Bi2SrSe4, two-dimensional structure / PBEsol / mean 2D Young's modulus 77.01 N/m
SnTiPb2O6 [P4/mmm] / rSCAN / harmonic mean of the directional hole effective masses 0.503 m_e
MgK2F4 [I4/mmm] / PBE / formation energy -3.11 eV atom⁻¹
SnGe2SiO8 [C2/m], +0.5% strain applied along the [001] axis / PBEsol / effective mass of electrons 0.26 m_e
MnMoO4 [Cmmm] / PET-OMat-S (machine-learned potential) (remark: doubtful: it relaxed to a cell whose proportions differ from the given one's by over 8%) / cell volume per atom 11.1 Å3/atom; vs experiment: MnMoO4 (C2/m): volume 14.23 Å³/atom (diffraction)
TiNb3O8 [Immm], at 16 GPa / revPBE / electronic DOS in a window of about ±0.4 eV centered on the Fermi energy 0.481 states/eV per atom
SiO2 [Pna21], +3.6% strain applied along the [001] axis / PBEsol (remark: doubtful) / harmonic mean of the directional hole effective masses 2.566 m_e
Ag2Mg3P2S [P4/mmm] / PBEsol / cell volume per atom 17.6 Å3/atom
CoCl2, two-dimensional structure, uniaxial strain of -1.5% parallel to the shortest primitive vector / r2SCAN / net magnetization 1.00 Bohr magnetons per atom
InGa2Al3P6 [Pm], +1.5% biaxial strain in the (010) plane / GFN1-xTB (tight binding) / strain energy 4.054 meV atom⁻¹ / mean in-plane stress σ∥ (positive = tensile) 1.959 GPa
GeSi5N8 [I-4] / PBE / computed smallest direct gap 3.707 eV
Fe3CrCo2O8 [R-3m], biaxial ε∥ = +1.5%, (0001) plane / MACE-MPA-0 (machine-learned potential) / strain energy 4.574 meV atom⁻¹ / mean in-plane stress σ∥ (positive = tensile) 4.399 GPa
HfZrC2 [P4/mmm], -1.5% uniaxial strain along [100] / LDA (remark: without LO-TO splitting) / ω_max(Γ) 571 1/cm
ZnCdSeTe [Pmm2], +1% uniaxial strain along [010] / PBEsol / cell volume per atom 27.9 Å3/atom
MnAu [Pm-3m] / r2SCAN (remark: not the ground state) / electronic DOS in a window of about ±0.2 eV centered on the Fermi energy 0.421 states/eV per atom / mean magnitude of the group velocity on the Fermi surface 9.180 10⁵ m/s / spin polarization near the Fermi level -34.64 % / highest spin magnetic moment among all atomic sites 4.158 Bohr magnetons; vs experiment: MnAu (distorted CsCl type, P4/mmm): ordered moment 3.5 μB (for Mn)
RuCoAl2 [P4/mmm] / r2SCAN / electronic DOS in a window of about ±0.2 eV centered on the Fermi energy 0.434 states/eV per atom / mean magnitude of the group velocity on the Fermi surface 5.343 10⁵ m/s